Simulation summary

According to MACE-MPA-0 (machine-learned potential), VTa₂Si₂ (P4/mbm) has an elastic constant C44 of 173.6 GPa, a νH of 0.261, a polycrystalline longitudinal elastic wave velocity vl of 6.056 km/s, a shear sound speed (polycrystalline) of 3.442 km/s and a Debye temperature ΘD from the average sound velocity of 465.9 K.

According to SevenNet-0 (machine-learned potential), Sc₂InN (R3̄m) has an elastic constant C44 of 37.07 GPa, a νH of 0.352, a polycrystalline longitudinal elastic wave velocity vl of 6.091 km/s, a shear sound speed (polycrystalline) of 2.912 km/s and a Debye temperature ΘD from the average sound velocity of 376.8 K.

According to PET-OMat-S (machine-learned potential), FeCo₃Ni₃ (I4mm) has an elastic constant C44 of 123.3 GPa, a νH of 0.279, a polycrystalline longitudinal elastic wave velocity vl of 5.698 km/s, a shear sound speed (polycrystalline) of 3.156 km/s and a Debye temperature ΘD from the average sound velocity of 472.1 K.

At the GFN1-xTB (tight binding) level, Al₅As₄Sb (I4̄) shows an elastic constant C44 of 36.06 GPa, a νH of 0.331, a Vickers hardness predicted by an empirical model of 3.924 GPa, a polycrystalline longitudinal elastic wave velocity vl of 4.985 km/s, a shear sound speed (polycrystalline) of 2.507 km/s and a Debye temperature ΘD from the average sound velocity of 297.2 K.

According to PET-OMat-S (machine-learned potential), EuAg₂GeSi (I4mm) has an elastic constant C44 of 44.72 GPa, a νH of 0.272, a polycrystalline longitudinal elastic wave velocity vl of 3.940 km/s, a shear sound speed (polycrystalline) of 2.205 km/s and a Debye temperature ΘD from the average sound velocity of 267.2 K.

According to EAM (force field), CoNiPt₂ (P6̄m2) has an elastic constant C44 of 54.10 GPa, a νH of 0.387, a polycrystalline longitudinal elastic wave velocity vl of 4.276 km/s, a shear sound speed (polycrystalline) of 1.836 km/s and a Debye temperature ΘD from the average sound velocity of 265.5 K.

At the PET-OMat-S (machine-learned potential) level, PdZnIn₄ (P4/mmm) shows an elastic constant C44 of 21.33 GPa, a νH of 0.318, a polycrystalline longitudinal elastic wave velocity vl of 3.114 km/s, a shear sound speed (polycrystalline) of 1.608 km/s and a Debye temperature ΘD from the average sound velocity of 187.0 K.

According to MACE-MPA-0 (machine-learned potential), Cd₂ZnSe₃ (P3m1) has an elastic constant C44 of 12.44 GPa, a νH of 0.345, a polycrystalline longitudinal elastic wave velocity vl of 3.493 km/s, a shear sound speed (polycrystalline) of 1.700 km/s and a Debye temperature ΘD from the average sound velocity of 187.3 K.

At the PET-OMAD-S (machine-learned potential) level, ZnInSbTe (R3m) shows an elastic constant C44 of 20.20 GPa, a νH of 0.282, a polycrystalline longitudinal elastic wave velocity vl of 3.589 km/s, a shear sound speed (polycrystalline) of 1.977 km/s and a Debye temperature ΘD from the average sound velocity of 207.7 K.

According to PET-OMat-S (machine-learned potential), Zr2SnP (P63/mmc) has an elastic constant C44 of 82.61 GPa, a νH of 0.323, a polycrystalline longitudinal elastic wave velocity vl of 4.949 km/s, a shear sound speed (polycrystalline) of 2.529 km/s and a Debye temperature ΘD from the average sound velocity of 304.5 K.

At the PET-OMat-S (machine-learned potential) level, Ta₂Si₅C₇ (R3m) shows an elastic constant C44 of 59.23 GPa, a νH of 0.280, a polycrystalline longitudinal elastic wave velocity vl of 7.403 km/s, a shear sound speed (polycrystalline) of 4.093 km/s and a Debye temperature ΘD from the average sound velocity of 600.2 K.

At the MACE-MPA-0 (machine-learned potential) level, HfCoC₂ (P4/nmm) shows an elastic constant C44 of 21.54 GPa and a νH of 0.378.

At the GGA-PBEsol level, InAlSbAs (P3m1) shows an elastic constant C44 of 21.08 GPa, a νH of 0.291, a Vickers hardness predicted by an empirical model of 3.980 GPa, a polycrystalline longitudinal elastic wave velocity vl of 4.264 km/s, a shear sound speed (polycrystalline) of 2.316 km/s and a Debye temperature ΘD from the average sound velocity of 251.6 K.

At the SevenNet-0 (machine-learned potential) level, Mg₃CdAg₂ (P4/mmm) (remark: doubtful: it relaxed to a cell whose proportions differ from the given one's by over 8%) shows an elastic constant C44 of 21.66 GPa and a νH of 0.412.

According to PET-MAD-S 1.6 (machine-learned potential), Ti2GeN (R-3m) has an elastic constant C44 of 91.82 GPa, a νH of 0.275, a polycrystalline longitudinal elastic wave velocity vl of 6.652 km/s, a shear sound speed (polycrystalline) of 3.708 km/s and a Debye temperature ΘD from the average sound velocity of 524.8 K.

At the MACE-MPA-0 (machine-learned potential) level, EuAu3Ga (I4mm) (remark: doubtful: it relaxed to a cell whose proportions differ from the given one's by over 8%) shows an elastic constant C44 of 2.94 GPa, a νH of 0.461, a polycrystalline longitudinal elastic wave velocity vl of 2.486 km/s, a shear sound speed (polycrystalline) of 0.672 km/s and a Debye temperature ΘD from the average sound velocity of 81.11 K.

According to PET-OMat-S (machine-learned potential), La6InGa2 (P-62m) has an elastic constant C44 of 18.47 GPa, a νH of 0.322, a polycrystalline longitudinal elastic wave velocity vl of 3.074 km/s, a shear sound speed (polycrystalline) of 1.577 km/s and a Debye temperature ΘD from the average sound velocity of 166.4 K.

At the SevenNet-l3i5 (machine-learned potential) level, SrTaNO2 (P4mm) shows an elastic constant C44 of 82.85 GPa, a νH of 0.264, a polycrystalline longitudinal elastic wave velocity vl of 5.549 km/s, a shear sound speed (polycrystalline) of 3.143 km/s and a Debye temperature ΘD from the average sound velocity of 434.6 K.

At the SevenNet-l3i5 (machine-learned potential) level, K2HgSnSe4 (I-42m) shows an elastic constant C44 of 3.50 GPa, a νH of 0.326, a polycrystalline longitudinal elastic wave velocity vl of 2.306 km/s, a shear sound speed (polycrystalline) of 1.172 km/s and a Debye temperature ΘD from the average sound velocity of 125.4 K.

According to MACE-MPA-0 (machine-learned potential), zinc nitride (I4/mmm) has an elastic constant C44 of 20.80 GPa, a νH of 0.387, a polycrystalline longitudinal elastic wave velocity vl of 5.334 km/s, a shear sound speed (polycrystalline) of 2.287 km/s and a Debye temperature ΘD from the average sound velocity of 336.3 K.

According to PET-MAD-S 1.6 (machine-learned potential), Sc₂NbMo₃ (R3̄m) has an elastic constant C44 of 50.34 GPa, a νH of 0.319, a polycrystalline longitudinal elastic wave velocity vl of 5.604 km/s, a shear sound speed (polycrystalline) of 2.891 km/s and a Debye temperature ΘD from the average sound velocity of 363.4 K.

According to GGA-PBEsol, NaAlSe₂ (I4̄2d) has an elastic constant C44 of 17.03 GPa.

At the PET-MAD-S 1.6 (machine-learned potential) level, Hf₆CO₂ (P3̄1m) shows an elastic constant C44 of 89.37 GPa, a νH of 0.283, a polycrystalline longitudinal elastic wave velocity vl of 4.418 km/s, a shear sound speed (polycrystalline) of 2.430 km/s and a Debye temperature ΘD from the average sound velocity of 323.8 K.

According to vdW-DF-cx, B2 cobalt aluminide (Pm3̄m) has an elastic constant C44 of 149.7 GPa, a νH of 0.246, a polycrystalline longitudinal elastic wave velocity vl of 7.401 km/s, a shear sound speed (polycrystalline) of 4.297 km/s and a Debye temperature ΘD from the average sound velocity of 632.1 K. As measured, CoAl (Pm-3m) has a Debye temperature of 630 K (calorimetric, adiabatic low-temperature calorimetry).